Simulation summary

- Pt2AgAu5 in I4/mmm, -1% uniaxial strain parallel to [110]: r²SCAN+rVV10 density of states within about 0.2 eV of the Fermi level 0.387 states/eV per atom
- Rh4Sn3Pb5 in P-43m, +1.2% uniaxial strain along [110]: DFT (r2SCAN) volume 23.2 Å³/atom
- K2HSCl in P2_1/m: DFT (PBEsol) lowest optical phonon at the zone centre (negative if imaginary) 50.68 cm⁻¹, mean electronic relative permittivity 2.643, long-wavelength refractive index (mean over directions) 1.626
- Sc3CoIn2 in P4/mmm: hybrid DFT (HSE06) volume 20.5 Å³/atom
- K2GaH5 in P4/mmm, on the lattice of K2AlH5: PBEsol+D3(BJ) theoretical band gap 0.95 eV
- ZrNiZnAl in P-3m1, at the lattice parameters of ZrNiAuAl: hybrid DFT (HSE06) theoretical band gap 0.00 eV
- SnSi in Amm2: DFT (PBEsol) volume 26.9 Å³/atom
- HfCu2 in P6/mmm, under biaxial strain of +0.75% in the (0001) plane: HSEsol (remark: without LO-TO splitting) top optical phonon 227 cm-1
- SrCaRh2Ge2 in P4mm: PET-OMat-S (machine-learned potential) (remark: without LO-TO splitting) top optical phonon 226 cm-1
- AlInGaBAs4 in Pm, at 3 GPa: r²SCAN+D3(BJ)-ATM volume 20.6 Å³/atom
- pyrite FeS2 in Pa-3, at 10 GPa: hybrid DFT (HSE06) theoretical smallest direct gap 2.135 eV
- LaS2 in C2/m: DFT-LDA volume 24.6 Å³/atom; vs observed: LaS2 (Pnma): volume = 22.93 Å³/atom (diffraction)
- Ir4Ni in R-3m, -1% biaxial strain in the (0001) plane: PET-OMat-S (machine-learned potential) energy relative to the unstrained cell 6.005 meV/atom, mean in-plane stress, positive in tension -7.099 GPa
- stannite Cu2ZnGeS4 in I-42m: hybrid DFT (HSE06) theoretical band gap 1.70 eV; vs observed: band gap = 2.25 eV (stannite, 300 K, direct)
- Ca2AlIn3O8 in Pm: DFT (PBEsol) bulk modulus 123 GPa
- PdAu3 in I4/mmm: DFT (PBEsol) density of states within about 0.2 eV of the Fermi level 0.319 states/eV per atom, Drude plasma energy (mean over directions) 7.258 eV, Drude plasma energy (in the basal plane) 7.223 eV, Drude plasma energy (along c) 7.327 eV, resistivity times mean free path, ρλ (mean over directions) 9.562 10⁻¹⁶ Ω m², resistivity times mean free path, ρλ (in the basal plane) 9.506 10⁻¹⁶ Ω m²
- Ni2Ga2Sn in P-3m1, (0001) biaxial strain, ε∥ = -4.5%, ε⊥ = 0: HSE03 theoretical band gap 0.00 eV
- Ti4Ta4SiGe3 in Amm2, (100) biaxial strain, ε∥ = +2.4%, ε⊥ = 0: HSE03 theoretical band gap 0.00 eV
- BaCdCuAs2 in I-4m2: DFT (r2SCAN) resistivity times mean free path, ρλ (along c) 21.41 10⁻¹⁶ Ω m²
- TaNb3Mo4 in Pmmm: DFT (r2SCAN) lowest optical phonon at the zone centre (negative if imaginary) 89.92 cm⁻¹
- HfVTi2S8 in P3m1: r²SCAN+rVV10 largest spin moment on one atom 1.221 μB
- CV2 in P-3m1, -2.4% uniaxial strain parallel to [11-20]: HISS theoretical band gap 0.00 eV; vs observed: unstrained VC0.5 (alloy, orthorhombic, Pbcn): band gap = 0 eV (a metal, no gap)
- Na2LaBiTeS3 in Pm, +0.5% uniaxial strain parallel to [001]: r²SCAN+rVV10+SOC theoretical smallest direct gap 1.745 eV
- K2ScSbTe3S in Pm: r²SCAN+rVV10 hole mass (harmonic mean over directions) 1.039 m_e